Computed values

rhombohedral intermetallic LaPdCu2 [R3m] by MN12-L → density of states N(E) averaged over approximately EF ± 0.2 eV 0.496 states/eV per atom, mean Fermi speed 4.306 10⁵ m/s
trigonal Rb3ClBr2 [P-3m1], on the lattice of Cs3ClBr2 by DFT (LDA) → min. optical phonon freq. at Γ (imag. as negative) 40.24 cm-1
Ca2AuBi [Fm-3m], -2.25% biaxial strain in the (001) plane, other dimensions held by PET-OMat-S (machine-learned potential) → strain energy 9.280 meV atom⁻¹, average in-plane stress (σxx + σyy)/2 (tensile > 0) -2.487 GPa
MgCdO2 [R3m], +3.6% biaxial strain in the (0001) plane, other dimensions held by HLE17 → theoretical band-gap energy 1.90 eV
monoclinic Hf2SnTe3H6 [Cm] by PET-OMAD-S (machine-learned potential) → min. optical phonon freq. at Γ (imag. as negative) 41.01 cm-1
Rh3Ag2Sb [P-3m1], -1.2% biaxial strain in the (0001) plane by DFT-r2SCAN (remark: without LO-TO splitting) → highest Γ-point phonon frequency 222 cm-1
Ta2Se [P4/nmm] by r²SCAN+D3(BJ) → a-axis length 3.364 Å, unit cell dimension c 9.907 Å, density 13.06 g cm⁻³, average nearest-neighbour interatomic distance 2.717 Å, smallest first-neighbour distance of tantalum 2.665 Å, maximum distance from Ta to its first-shell neighbors 3.364 Å [lab value: a = 3.375, c = 9.832 Å]
MgInAlSe4 [I-4] by DFT-r2SCAN → relative permittivity εr (electronic contribution, averaged over directions) 5.321, n_avg (long-wavelength limit, mean over directions) 2.307, birefringence (ne − no) 0.038
orthorhombic Co2C (cobalt carbide) [Pnnm], -1.5% biaxial strain in the (001) plane by DFT-r2SCAN → cell volume per atom 8.7 Å^3/atom [lab value: unstrained Co2C (Pnnm): volume 9.38 Å³/atom (diffraction)]
trigonal Na6OSe2 [P-3m1] by DFT-PBEsol → bulk modulus 31 GPa
orthorhombic Sc3InN4 (scandium indium nitride) [Pmmm], -2.4% biaxial strain in the (010) plane by DFT-PBEsol → min. optical phonon freq. at Γ (imag. as negative) 147.2 cm-1
tetragonal intermetallic BaAg2PtAu [I4mm] by DFT-HSE06 → cell volume per atom 23.6 Å^3/atom
tetragonal intermetallic ZrTi2ZnIn2 [I4/mmm] by DFT-r2SCAN → density of states N(E) averaged over approximately EF ± 0.4 eV 0.805 states/eV per atom, maximum zone-centre vibrational frequency of the computational cell 256.6 cm-1, energy of mixing ΔE_mix (reference states: Zr3ZnIn2 and Ti3ZnIn2, both in space group P4/mmm) 9.464 meV atom⁻¹
Al3PAs2 [P63mc], -3% uniaxial strain along [1-100] by GFN1-xTB (tight binding) → strain energy 5.142 meV atom⁻¹, uniaxial stress (+ tensile, − compressive) -2.473 GPa
tetragonal intermetallic LaScGa2 [P4/mmm], +0.5% uniaxial strain along [001] by optB88-vdW → density of states N(E) averaged over approximately EF ± 0.2 eV 0.626 states/eV per atom, mean Fermi speed 3.660 10⁵ m/s, strain energy 0.141 meV atom⁻¹, uniaxial stress (+ tensile, − compressive) 0.440 GPa
Zr2AuCu [Cmmm] by MS-PBEl → E_form -0.35 eV atom⁻¹
KNiF2Cl2 [P4/mmm] by PET-OMat-S (machine-learned potential) → c44 14.70 GPa, VRH Poisson's ratio 0.272, longitudinal sound speed in the polycrystalline material 4.960 km s⁻¹, polycrystalline shear wave velocity 2.774 km s⁻¹, Debye temperature (elastic) 338.7 K
orthorhombic intermetallic Au6LiAg [Cmmm], -1.5% uniaxial strain along [010] by DFT-r2SCAN → theoretical band-gap energy 0.00 eV
tetragonal intermetallic CaLaIr [I4mm], on the lattice of CaLaNi by HISS+SOC → theoretical band-gap energy 0.00 eV
monoclinic GaAl3N4 (gallium aluminum nitride) [Pm] by mBJ → theoretical minimum direct band gap 4.655 eV [lab value: Al0.75Ga0.25N (alloy, wurtzite, P63mc): band gap 5.25 eV (film, 300 K, deep-UV photoluminescence)]
monoclinic Ga2AlB3N2P4 [Cm], +0.75% biaxial strain in the (001) plane by DFT-HSE06 → maximum distance from Al to its first-shell neighbors 2.261 Å, lattice strain perpendicular to the (001) planes -0.480 %
monoclinic SnPbGe3Si3 [Pm] by DFT-r2SCAN → density of states N(E) averaged over approximately EF ± 0.2 eV 0.034 states/eV per atom
Pd7Fe [Fm-3m] by DFT-HSE06 → theoretical band-gap energy 0.00 eV
rhombohedral SrCdSn2O6 (strontium cadmium tin oxide) [R3] by TASK (remark: doubtful) → harmonic average of the effective mass of holes over crystal directions 2.228 m_e